DFT results

crystal  space group  case  theory  remark  result  observed
TaInO4  #18  -  r²SCAN  -  magnetic moment per atom 0.0 Bohr magnetons per atom  -
WAlF6  #12  -  r2SCAN+U  -  cell volume per atom 13 Å^3/atom  -
CuZn2(AsO4)2  P-1  -  GGA-PBE  -  cell volume per atom 13 Å^3/atom  volume 12.06 Å³/atom (diffraction)
Co3ScB2  #191  element: Co, temperature: 1200, vacancies: 2  PET-OMat, by classical dynamics  an upper limit  log₁₀ D*(Co) (value or upper bound, 1200 K, 2% Co vacancies, uMLIP MD) -8.05 cm²/s  -
CuNi3Mn4As4  #215  -  r²SCAN  -  maximum local magnetic moment 3.85 μB; magnetic polarization J 1.09 T; unsigned degree of spin polarisation at E_F 92 %; E(lowest non-FM order) − E(FM) 123 meV per magnetic atom  -
FeLi4Cl6F  #216  -  r2SCAN+U  -  density 2.03 g/cm³; decomposition energy (negative if stable) 39 meV atom⁻¹  -
Zn2Au3PdZr2  #129  -  GGA-PBE  -  formation energy -0.5 eV per atom  -
BPO4  #20  -  G₀W₀@r2SCAN, before the exciton  -  theoretical G0W0 band gap without excitonic effects 10.74 eV  -
SnRb2H6  #225  -  r²SCAN  -  density 3.15 g/cm³; cohesive energy 2.15 eV per atom  -
ThYCe6  #107  spin-restricted  r²SCAN  -  cell volume per atom 28 Å^3/atom  -
PbV3O10P  #33  -  HSE06  -  cell volume per atom 15 Å^3/atom  -
TaBa2O3N  #36  -  DD-r2SCANH with spin-orbit coupling  -  theoretical band gap 2.7 eV  -
WBeN2  #58  -  r2SCANh  -  theoretical band gap 1.9 eV  -
Ca2Se2O7  #2  -  r2SCANh  -  theoretical lowest direct bandgap 5.47 eV; density 3.75 g/cm³; decomposition energy (negative if stable) 10 meV atom⁻¹  -
CaBaSiO4  #156  -  GGA-PBE  -  cell volume per atom 15 Å^3/atom  CaBaSiO4 (P63mc): volume 13.17 Å³/atom (diffraction)
Gd2RbAsS2  #164  -  GGA-PBE  -  formation energy -1.8 eV per atom  -
NiFeO5P  #15  -  HSE06  -  magnetic moment per atom 0.0 Bohr magnetons per atom  -
SmLiS2  #166  -  HSE06  4f levels left out  theoretical band gap 2.5 eV  -
Rb2K2PtH4  I4/mmm  -  r2SCAN+rVV10  -  density 3.67 g/cm³; decomposition energy (negative if stable) 43 meV atom⁻¹; cohesive energy 2.43 eV per atom  -
TaCs3S4  #217  -  G₀W₀@r2SCAN  -  theoretical E_g,dir − E_g (G0W0, no excitonic effects) 0.00 eV  -
CrCuCsSe3  #63  -  GGA-PBE  -  maximum local magnetic moment 2.71 μB; magnetic polarization J 0.18 T; unsigned degree of spin polarisation at E_F 65 %; E(lowest non-FM order) − E(FM) 2 meV per magnetic atom  -
Sn6RuLa3  #63  -  r²SCAN  -  theoretical band gap 0.0 eV  -
MnSO4  #7  -  GGA-PBE  -  magnetic moment per atom 0.0 Bohr magnetons per atom  -
UGd3N4  #139  -  r²SCAN  -  theoretical band gap 0.0 eV  -